DFT results

* In2GaZnAu4Sr2 [C222, orthorhombic]: r2SCAN (remark: without LO-TO splitting) highest-frequency Γ mode without LO–TO splitting 166 cm⁻¹
* CoRuCaSi2 [I-4m2, tetragonal]: PBEsol lowest ω_opt(Γ) (< 0 if imaginary) 189.3 cm⁻¹, phonon-limited basal-plane resistivity at 300 K 26.23 μΩ·cm, ρc (phonon-limited, 300 K) 17.24 μΩ·cm, electron-phonon coupling parameter 0.312, electronic mean free path ℓ at 300 K 6.395 nm
* D019 SnFe3, -2.4% (0001) biaxial strain: PBEsol net spin moment 1.61 Bohr magnetons per atom [measured: unstrained SnFe3 (P63/mmc): saturation moment per atom 1.7 μB (single crystal, 2 K, SQUID magnetometry)]
* Rb3Bi3Te2SSe3 [Cm]: PET-OMat-S (machine-learned potential) cell volume per atom 34.8 Å3/atom
* 2H-NbS2 [P63/mmc], +1% uniaxial strain along [11-20]: GFN1-xTB (tight binding) (remark: doubtful: it relaxed to a cell whose proportions differ from the given one's by over 8%) lowest ω_opt(Γ) (< 0 if imaginary) -59.17 cm⁻¹
* AgPtZn2 [P4/mmm, tetragonal]: PBEsol electron-phonon resistivity at 300 K 4.9 μΩ·cm
* ZnTe [F-43m, cubic]: PBEsol computed energy band gap 1.24 eV [measured: band gap 2.39 eV (2 K)]
* Pt3Hf3Ge2C [I-4m2, tetragonal]: r2SCAN+rVV10 formation energy -0.55 eV/atom
* Pb3HgSe3Te [R3m, rhombohedral], at 4 GPa: PBEsol cell volume per atom 24.8 Å3/atom
* NbInO4 [Cmmm, orthorhombic]: GW (G₀W₀@PBEsol) computed minimum vertical band gap 3.556 eV
* ordered Ni2Ga0.5Al0.5Sn [Pmmm, orthorhombic]: PBEsol cell volume per atom 13.6 Å3/atom
* CoY [Cmcm, orthorhombic], lattice fixed to that of YGe: optB88-vdW+SOC net spin moment 0.22 Bohr magnetons per atom [measured: CoY (amorphous): saturation moment per atom 0.3 μB (film, 4.2 K)]
* Zn3Be3Se5Te [P3m1, trigonal]: HSE06 electron band mass 0.19 mₑ
* AlGa2P2N [Cm, monoclinic]: HSE06 computed energy band gap 1.29 eV
* Ag3Al3Ti2 [Pm, monoclinic]: PBEsol (remark: doubtful: the cells may differ in a second way, such as a distortion that only some of them made, so their differences needn't come from the stated change) bulk modulus 118 GPa
* PdMn2Ge [P4/mmm, tetragonal]: PBEsol polycrystalline longitudinal sound velocity 4.976 km/s, shear sound speed (polycrystalline) 2.663 km/s, elastic Debye temperature θD 375.0 K